1. Cd2Sc3AlO8 (R-3m), on the lattice of Zn2Sc3AlO8: DFT (PBEsol) average electron effective mass 0.37 mₑ
2. C₂₂H₂₄S₂ (#2): HSE06+D3 average electron effective mass 4.16 mₑ
3. AlGa6As7 (R3m): DFT (r2SCAN) average electron effective mass 0.06 mₑ
4. Ga₂BP₂As (#119): MS2 average electron effective mass 0.36 mₑ
5. C₈H₈N₂O₂ (#15), under 3 GPa pressure: BLYP+D3(BJ) average electron effective mass 1.67 mₑ
6. H₄CuO₂Cl₂ (#53), under 2.5 GPa pressure: LDA+U (remark: doubtful) average electron effective mass 2.12 mₑ
7. Cu₂HgSiS₂TeSe (#1), (001) biaxial strain, ε = -3%: optPBE-vdW average electron effective mass 0.10 mₑ
8. wurtzite InP (#186), strained +1.5% in shear between [0001] and [11̄00]: optB86b-vdW average electron effective mass 0.05 mₑ; vs experiment: InP (P63mc): electron mass = 0.078 m_e (nanostructure, along c, magneto-photoluminescence up to 29 T)
9. NaHSe (#12): rev-vdW-DF2 average electron effective mass 0.33 mₑ
10. LiZn₂AlSe₄ (#82): DFT-LDA average electron effective mass 0.16 mₑ
11. InAl₂PSb₂ (#8): DFT (r2SCAN) (remark: doubtful) average electron effective mass 0.32 mₑ
12. Ca₂LaAgSe₄ (#65): DFT (r2SCAN) (remark: doubtful) average electron effective mass 0.58 mₑ